We ran DFT-PBEsol on Cu3Pd3Sn2 (Pmm2, No. 25) and found that its volume per atom is 14.8 Å3/atom.
We ran DFT-PBEsol on Cu2Pt (Immm) and found that its volume per atom is 12.7 Å3/atom.
When HfMo3WZr (R3m, No. 160) ((0001) plane strained biaxially by +1.5%) is calculated with PET-OMat-S (machine-learned potential), the volume per atom is 18.6 Å3/atom.
When Mg2CdHg3O6 (R3) (+1% biaxial strain in the (0001) plane) is calculated with CHGNet 0.3.0 (machine-learned potential), the volume per atom is 16.1 Å3/atom.
When C4Ge3Si7 (Imm2, No. 44) is calculated with DFT-PBEsol, the volume per atom is 13.8 Å3/atom.
We ran PET-OMAD-S (machine-learned potential) on AlGa3O6 (R3, No. 146) ((10-10) plane strained biaxially by +1.6%) and found that its volume per atom is 9.6 Å3/atom.
We ran DFT-PBE on TaW6 (I4/mmm, No. 139) and found that its volume per atom is 16.4 Å3/atom.
When GePdTi (P4/nmm, No. 129) is calculated with PET-OMAD-S (machine-learned potential), the volume per atom is 15.4 Å3/atom. When GePdTi (P-62m) is measured, the volume is 15.52 Å³/atom (293 K, diffraction).
When NbSi4TaZr2 (Pmmm, No. 47) is calculated with DFT-PBEsol, the volume per atom is 16.4 Å3/atom.
When CaO6Ru2Sr (I-42m, No. 121) is calculated with DFT-PBEsol, the volume per atom is 11.6 Å3/atom.
We ran GFN1-xTB (tight binding) on CGe5Sn4 (R3m, No. 160) and found that its volume per atom is 25.3 Å3/atom.
When Nb3W2Mo2 (Fmm2) (+2.25% biaxial strain in the (001) plane) is calculated with DFT-PBEsol, the volume per atom is 16.6 Å3/atom.
We ran PET-OMat-S (machine-learned potential) on BiInPd2Sb2 (R3m, No. 160) and found that its volume per atom is 24.4 Å3/atom.
When AlGaNP (P3m1, No. 156) ((0001) plane strained biaxially by -3%) is calculated with DFT-PBE, the volume per atom is 14.8 Å3/atom.
When Br3IMg2 (P3m1, No. 156) (under uniaxial strain of -1.5% in the [11-20] direction) is calculated with PBE+D3(BJ), the volume per atom is 27.9 Å3/atom.
We ran SevenNet-0 (machine-learned potential) on BaCaNb2O6 (P4/mmm, No. 123) and found that its volume per atom is 13.8 Å3/atom.
We ran MACE-MPA-0 (machine-learned potential) on Bi2RuAlO6 (C2/m) (at 3 GPa) and found that its volume per atom is 12.0 Å3/atom.
We ran DFT-PBE on AsP4Pr2V6 (I4/mmm, No. 139) and found that its volume per atom is 17.0 Å3/atom.
We ran PET-MAD-S 1.6 (machine-learned potential) on Y2InGa3N6 (P31m) and found that its volume per atom is 14.3 Å3/atom.
We ran PET-OMat-S (machine-learned potential) on Ta2Si (I4/mcm) and found that its volume per atom is 16.2 Å3/atom.
We ran SevenNet-l3i5 (machine-learned potential) on GaInMgO4 (R3m, No. 160) (at 7.5 GPa) and found that its volume per atom is 11.5 Å3/atom.
We ran PBE+D3 on GeSn (R3m, No. 160) and found that its volume per atom is 30.3 Å3/atom.
We ran PET-OMat-S+D3(BJ) (machine-learned potential) on O2Sn (P-3m1, No. 164) and found that its volume per atom is 13.7 Å3/atom. Experiment gives O2Sn (P42/mnm) a volume of 11.92 Å³/atom (diffraction).
When NbO5Ta (Pmm2, No. 25) is calculated with PET-MAD-S 1.6+D3(BJ) (machine-learned potential), the volume per atom is 13.8 Å3/atom.